LDA predicts that NaCl-type MgSe (-2.25% [111] uniaxial strain, lateral dimensions fixed) has a calculated Eg of 1.59 eV. Experimentally, unstrained MgSe (zincblende, F-43m) has a band gap of 4.0 eV.

rVV10 gives GeSi13 (space group R3m) a calculated Eg of 0.60 eV.

r2SCAN predicts that F6 Y1 Zr1 (space group Fm-3m) has an electronic density of states near the Fermi level (within about 0.2 eV) of 0.986 states/eV per atom.

PBEsol gives Hf3N2 (space group R-3m) (on the lattice of Ti3N2) a resistivity ρ at 300 K of 24.7 micro-ohm cm.

mTASK predicts that NaPtO6I (space group P312) has a calculated Eg (direct) of 3.162 eV.

PET-OMat-S (machine-learned potential) predicts that Cs1 Rh1 Se2 (space group P-3m1) has a mean atomic volume of 26.3 Å³ per atom.

PBEsol gives Li1 O1 Rb1 (space group P4/nmm) (remark: doubtful) a mean atomic volume of 16.7 Å³ per atom. When Li1 O1 Rb1 (Pnma) is measured, the volume is 17.11 Å³/atom (diffraction).

PBEsol predicts that Sn2Pt2S7Te (space group Cm) has a CBM effective mass of 0.39 m_e.

PET-OMAD-S (machine-learned potential) gives Ge1 Mg2 P4 Sn1 (space group I-4) a VRH shear modulus G of 26.65 GPa, a Hill-averaged Young's modulus of 70.00 GPa, a maximum phonon frequency at Γ (simulation cell) of 369.8 1/cm, a ΔH_mix relative to MgGeP2 (I-42d) and MgSnP2 (I-42d) of 2.835 meV/atom, a Hill-averaged Poisson ratio of 0.313 and a longitudinal sound speed in the polycrystalline material of 5.504 km s⁻¹.

PBEsol+DMFT gives As1 Ge1 Nb1 (space group I4mm) a max. long-lived d moment (PM state) of 0.074 μB, a largest instantaneous d-shell magnetic moment of 1.727 μB and a m*/m_band of 1.068.

PET-MAD-S 1.6+D3(BJ) (machine-learned potential) predicts that S5 Se1 Zr3 (space group Cm) has a lowest zone-centre optic mode frequency (negative when imaginary) of 63.29 1/cm.

rSCAN gives Al4 As1 P3 (space group P-4m2) a hole effective mass (harmonic mean over directions) of 0.361 m_e.